DFT results

rev-vdW-DF2+U predicts that ZnTa2N4 (Fd-3m) has an atomic volume of 12 Å3/atom.

DFT-r2SCAN predicts that cubic titanium(IV) sulfide has an atomic volume of 20 Å3/atom. Experiment gives TiS2 (C2/m) a volume of 39.12 Å³/atom (diffraction).

AFQMC gives cubic gallium antimonide an atomic volume of 28 Å3/atom.

MS1 predicts that In2PAs (R3m) has an atomic volume of 27 Å3/atom.

DFT-HSE06 gives GaCuRhIr (F-43m) an atomic volume of 13 Å3/atom.

DFT-HSE06 gives GaBa3O4F (I4/mcm) an atomic volume of 17 Å3/atom.

PET-MAD-S 1.6 (machine-learned potential) gives Ti2Ga3N5 (Imm2) an atomic volume of 12 Å3/atom.

rVV10 predicts that SnWTa2Se8 (P3m1) has an atomic volume of 23 Å3/atom.

LAK predicts that BiTl2YS4 (P2/m) has an atomic volume of 28 Å3/atom.

DFT-r2SCAN gives ordered Ba0.5Ca0.5HOAt (Cm) an atomic volume of 26 Å3/atom.

DFT-HSE06 predicts that KF2 (I4/mmm) has an atomic volume of 17 Å3/atom.

PET-MAD-S 1.6 (machine-learned potential) gives CaSrNBr (R3m) an atomic volume of 22 Å3/atom.